| compound | space group | functional | bulk modulus B [GPa] | measured |
|---|---|---|---|---|
| rhombohedral Pb2Pd3Ga | R-3m | PET-MAD-S 1.6 (machine-learned potential) | 101 | - |
| tetragonal K2NiCl4 | P4/mmm | PET-OMat-S+D3(BJ) (machine-learned potential) | 16 | - |
| orthorhombic ordered Mn2Ga0.5Al0.5B2 | Cmmm | MACE-MPA-0 (machine-learned potential) | 211 | - |
| trigonal NiCuAl | P3m1 | PBEsol | 150 | - |
| L12 Pt3In | - | BLYP | 167 | - |
| rock salt praseodymium monophosphide | - | PBE | 63 | bulk modulus 74 GPa (powder, high-pressure synchrotron X-ray diffraction) |
| SnGeC12 | R3m | GFN1-xTB (tight binding) | 338 | - |
| In2NSb | P-4m2 | PET-MAD-S 1.6 (machine-learned potential) | 71 | - |